Calculated properties

C4H6N11NaO2 (C2/c); r²SCAN+rVV10; m_e* (DOS) 6.1 mₑ; conduction-band effective DOS at 300 K 3.8e+20 cm^-3; spacing of the two lowest CBs 0.00 eV; effective mass of holes 3.2 mₑ; valence band DOS mass 3.1 mₑ; hole effective density of states (Nv) at 300 K 1.4e+20 cm^-3
PbC2O4 (P-1); r²SCAN+rVV10; elastic stiffness C44 24.4 GPa; elastic stiffness C55 21.5 GPa; elastic stiffness C66 29.8 GPa; elastic stiffness C14 -8.5 GPa; elastic stiffness C15 2.8 GPa; elastic stiffness C16 -7.5 GPa
Sc5Ir6Sn (Immm); DFT-r2SCAN; per-atom electron population of the occupied Sn(5p) states 2.9; barycentre of the filled part of the Sn 5p band referenced to the Fermi energy -4.82 eV
Cd1 Co1 O7 P2 (P1); r²SCAN+U; volume per atom 12 Å^3/atom
Cu8GeSe6 (Cc); DFT-r2SCAN; E_f -0.2 eV per atom [observed: Cu8GeSe6 (P63cm): formation enthalpy = -321.4 kJ/mol (EMF with Cu4RbCl3I2 solid electrolyte)]
Y2NiSi3 (P6/mmm); DFT-r2SCAN; interband ε_2 at 3 eV 14; interband ε_2 at 5 eV 10
Au1 Sc1 Te2 (Amm2); r²SCAN+rVV10; intensity reflection coefficient at 450 nm 45 %; intensity reflection coefficient at 550 nm 45 %; intensity reflection coefficient at 633 nm 44 %; intensity reflection coefficient at 650 nm 44 %
Sc8IrZn2 (C2/m); DFT-r2SCAN; E_f -0.4 eV per atom
C9H5BrO2 (P21); r²SCAN+rVV10; energy offset between the first and second valence bands 0.03 eV
Ca1 In1 Mg1 (I4/mmm); DFT-r2SCAN; average QTAIM charge of Ca 1.34 e; average QTAIM charge of Mg 1.18 e; average QTAIM charge of In -2.52 e
indium tantalate (C2/m); DFT-r2SCAN; E_f -2.6 eV per atom
Cu3 S1 Se2 Ta1 Te1 (Cm); DFT-r2SCAN; calculated smallest direct gap including spin–orbit coupling (SOC) 2.08 eV
Ag2 Si3 Y2 (Cmcm); DFT-r2SCAN (remark: metallic, and in good metals electrons carry most of the heat); B/G ratio 1.67; longitudinal elastic wave velocity (v_l) 5.60 km/s; sound velocity v_T (shear mode) 3.23 km/s; mean sound velocity v_m 3.59 km/s; Θ_D 399 K; lower limit of lattice thermal conductivity 0.94 W/m·K
Ag8 S1 Se6 (Pm-3); r²SCAN+rVV10; principal component of the electric field gradient at the silver site 0.43 ×10²¹ V/m²; η_Q(Ag) 0.00; principal component of the electric field gradient at the selenium site 46.8 ×10²¹ V/m²; η_Q(Se) 0.32; principal component of the electric field gradient at the sulfur site 0.00 ×10²¹ V/m²
N4 Ni1 Ti6 (Cmcm); DFT-r2SCAN; elastic stiffness C11 419 GPa; elastic stiffness C12 176 GPa; elastic stiffness C13 125 GPa; elastic stiffness C22 407 GPa; elastic stiffness C23 140 GPa; elastic stiffness C33 427 GPa
Gd2YPt2CuIn3 (Amm2); DFT-r2SCAN; minimum Cu–In interatomic distance 2.70 Å; minimum Pt–In interatomic distance 2.92 Å; minimum Gd–Pt interatomic distance 2.99 Å; minimum Y–Pt interatomic distance 3.00 Å